DFT results

tetragonal GdCoAl5 in #123
functional: PBEsol+U+SOC
theoretical energy band gap: 0.0 eV

orthorhombic Sr4Cd3Ga in #25
functional: PET-MAD-S 1.6 (machine-learned potential)
B_0: 25 GPa

rhombohedral MnFe3Pb4 in #146
functional: PET-OMat-S (machine-learned potential)
lowest Γ-point phonon frequency excluding acoustic modes (imaginary reported as negative): 16.36 cm^-1

silicon-III, +3% uniaxial strain along [110]
functional: PET-OMAD-S (machine-learned potential)
average volume per atom: 18 Å3/atom
lab value: unstrained Si (Ia-3): volume 18.26 Å³/atom (diffraction)